We ran GFN1-xTB (tight binding) on trigonal ordered Sn0.25Ge0.75 (P3m1) and found that its atomic volume is 26.1 A^3/atom. We ran PBE on rhombohedral SrTiO3 (strontium titanate) (R3m) and found that its atomic volume is 12.3 A^3/atom. Measurements on SrTiO3 (Pm-3m) find a volume of 11.91 Å³/atom (diffraction). We ran MACE-MPA-0 (machine-learned potential) on 21R-silicon carbide (R3m) (-3% uniaxial strain parallel to [1-100]) and found that its atomic volume is 10.4 A^3/atom. In the lab, unstrained SiC (P3m1) shows a volume of 10.33 Å³/atom (diffraction). We ran PBE on Cd2ZnS2Se (P3m1) (+3.6% uniaxial strain along [11-20]) and found that its atomic volume is 25.5 A^3/atom. We ran r2SCAN+rVV10 on trigonal GeSSe (P3m1) (+0.5% uniaxial strain parallel to [1-100]) and found that its atomic volume is 21.4 A^3/atom. When orthorhombic Ga3Al3P5As (Pmm2) (+1% uniaxial strain parallel to [100]) is calculated with GFN1-xTB (tight binding), the atomic volume is 22.1 A^3/atom. We ran rev-vdW-DF2 on hexagonal ZrSeTe (P-6m2) and found that its atomic volume is 27.7 A^3/atom. We ran MACE-MPA-0 (machine-learned potential) on ZnSiO3 (Cm) and found that its atomic volume is 10.5 A^3/atom. Experiment gives ZnSiO3 (C2/c) a volume of 11.05 Å³/atom (diffraction).